Computed values

Crystal & Symmetry & Case & Method & Result & measured \\
\hline
monoclinic AgO5Se2 & No. 15 & under biaxial strain of -3% in the (001) plane & r2SCAN+D3(BJ) & first-shell Se bond distance (max.) 1.834 Å; out-of-plane strain ε_⊥ for the (001) orientation 2.964 % & - \\
tetragonal cobalt distannide & No. 140 & - & MACE-MPA-0 (machine-learned potential) & cell volume per atom 18.6 Å³/atom & volume = 18.42 Å³/atom (diffraction) \\
orthorhombic CV2Zr & No. 63 & - & DFT (r2SCAN) & theoretical density 6.624 g/cm3; mean NN distance 2.282 Å; a-axis length 3.176 Å; lattice parameter b 9.246 Å; lattice parameter c 7.005 Å; average Zr-site bond length (15 nearest neighbors) 2.867 Å & - \\
tetragonal AgAuGa2La & No. 129 & in the unit cell of LaRhAuGa2 & DFT-PBEsol & density of states within about 0.2 eV of the Fermi energy 0.564 states/eV per atom & - \\